Computed values

Formula, Symmetry, Case, Method, Remark, Result, observed
fcc Ir, Fm-3m, -, r²SCAN, -, N(E) within ~0.2 eV of E_F 0.904 states/eV per atom; average Fermi velocity 7.982 10⁵ m/s; G_Hill 239.5 GPa; E_Hill 593.3 GPa; single-crystal elastic constant C11 635.1 GPa; single-crystal elastic constant C12 249.7 GPa, "shear modulus = 200 GPa, Young's modulus = 517 GPa (fcc, 293 K, static), C11 = 580 GPa (single crystal, 300 K), C12 = 242 GPa (single crystal, 300 K)"
hexagonal HfSiC2, P6_3mc, -, PET-OMAD-S (machine-learned potential), -, cell volume per atom 13.1 Å^3/atom, -
L12 Ni3Ge, -, -, GGA-PBEsol, -, cell length a 3.526 Å; crystallographic density D_x 9.423 g/cm³; mean nearest-neighbour distance 2.493 Å, a = 3.57 Å (ordered Cu3Au type)
GaB7N4As4, Pmm2, -, rev-vdW-DF2, -, N(E) within ~0.4 eV of E_F 0.049 states/eV per atom, -
chromium ditelluride (CrTe2), -, "nanosheet, +1% in-plane uniaxial strain perpendicular to the shortest lattice vector", GGA-PBEsol, doubtful, energy difference ΔE with respect to the unstrained lattice 0.336 meV/atom, -
tetragonal Rb3MnF6, I4/mmm, -, GGA-PBEsol, -, cell volume per atom 18.8 Å^3/atom, -
rhombohedral BiGaAsSb, R3m, -, MACE-MPA-0 (machine-learned potential), without LO-TO splitting, highest-frequency Γ mode without LO–TO splitting 126 1/cm, -
γ-dicalcium silicate, -, -, SevenNet-0 (machine-learned potential), -, cell volume per atom 14.1 Å^3/atom, volume = 13.72 Å³/atom (diffraction)
monoclinic CuGaSi2O6, C2/c, -, GGA-PBE, -, conduction-band effective mass 0.63 m_e, -
α-vanadium pentoxide, Pmmn, -, DFT-LDA, doubtful: it relaxed to a cell whose proportions differ from the given one's by over 8%, conduction-band effective mass 1.94 m_e, -
Mn2MoO6, P42/mnm, -, r²SCAN, -, net magnetic moment μ 0.89 μ_B/atom, -
trigonal MgCdCuO3, P3m1, -, PW91, -, N(E) within ~0.4 eV of E_F 0.457 states/eV per atom; max. atomic spin moment m_s 0.001 μB, -
trigonal ordered MgS0.5Te0.5, P3m1, -, r²SCAN, -, cell volume per atom 27.7 Å^3/atom, -
cubic tetrairon nitride (Fe4N), Pm-3m, -, GGA-PBEsol, -, bulk modulus K 162 GPa, bulk modulus = 155 GPa (high-pressure X-ray diffraction at room temperature)
orthorhombic In2GaTe2Se, Immm, -, r²SCAN, -, cell volume per atom 27.1 Å^3/atom, -
monoclinic TaPtS4, P2/m, using the TaPtSe4 cell parameters, DFT-LDA, -, calculated E_gap 0.00 eV, -
monoclinic cadmium metastannate (CdSnO3), C2/m, (001) plane strained biaxially by -1%, HSE06@PBE, -, calculated minimum direct band gap 2.109 eV, unstrained CdSnO3 (Pnma): band gap = 3.0 eV (powder)
Mn2FeSb, F-43m, -, GGA-PBEsol, doubtful, Θ_D (elastic) 438.9 K, -
trigonal GaB5N3P3, P3m1, -, r²SCAN+D3(BJ), -, cell volume per atom 9.7 Å^3/atom, -
rutile VO2, P42/mnm, +3% uniaxial strain along [100], LAK, -, N(E) within ~0.2 eV of E_F 0.424 states/eV per atom; spin polarization around the Fermi energy 100 %; max. atomic spin moment m_s 1.120 μB, -
Cd2SSe, Cm, -, DFT-LDA, -, configurational energy relative to the ordered Cm structure containing 44% unlike pairs 1.453 meV/atom, -
trigonal GeSi5C6, P31m, (10-10) plane strained biaxially by -0.5%, PET-OMat-S (machine-learned potential), -, cell volume per atom 10.7 Å^3/atom, -
monoclinic Mg6SeTe5, Cm, -, GGA-PBEsol, -, average distance from the Mg site to its 4 nearest neighbors 2.753 Å, -
tetragonal CaLaSn6, P4/mmm, "biaxially strained by +2% in the (110) plane, cell otherwise fixed", GGA-PBEsol, -, mean nearest-neighbour distance 3.335 Å; distance from calcium to the closest atom in its first coordination shell 3.335 Å; d_max from Ca to its first coordination shell 3.401 Å, -